DFT results

Formula; Space group; Functional; Atomic volume [Å^3/atom]; lab value
BaZr2O5; Cmcm, no. 63; r²SCAN; 15; -
CaY2O4; Fd-3m, no. 227; r²SCAN; 16; -
gallium vanadate; I-4, no. 82; r²SCAN+rVV10; 18; -
distrontium cuprate; Immm, no. 71; r²SCAN+U; 14; volume = 14.54 Å³/atom (diffraction)
Sr2ZnIn3; Cm, no. 8; r²SCAN; 28; -
LaIrSi3; I4mm, no. 107; r²SCAN; 18; volume = 17.99 Å³/atom (diffraction)
YCo12B6; R-3m, no. 166; r²SCAN; 10; -
KNa8Ag4; I4/mmm, no. 139; r²SCAN; 27; -
orthorhombic zirconium(IV) nitride; -; r²SCAN; 12; Zr3N4 (I-43d): volume = 10.94 Å³/atom (diffraction)
PtSbTe; P213; r²SCAN+rVV10; 24; -
Bi4GeTe7; P-3m1, no. 164; optB86b-vdW; 33; -
AgZn7; Fm-3m; r²SCAN; 15; -
UHf4C5; R-3m, no. 166; r²SCAN; 13; -
Ba4SrO5; R-3m; r²SCAN+rVV10; 20; -
Rb2SiS3; C2/m, no. 12; r²SCAN; 30; volume = 29.48 Å³/atom (296 K, diffraction)
Li2CdGeTe4; I-42m, no. 121; r²SCAN+rVV10; 31; -
Li6Sb2As; P-62m, no. 189; r²SCAN; 18; -
TmCo2Ge2; I4/mmm, no. 139; r²SCAN; 15; -
La3GaTe2; Fddd, no. 70; HSE06; 33; -
GaV3O8; Cm, no. 8; r²SCAN+rVV10; 11; -
NaMg9Al3; C2/m; r²SCAN; 22; -
ScHf3Si4; Pm, no. 6; r²SCAN; 17; -
ZnScGaO4; P4_122, no. 91; r²SCAN+rVV10; 11; -
rutile niobium dioxide; -; r²SCAN; 12; NbO2 (I41/a): volume = 11.72 Å³/atom (diffraction)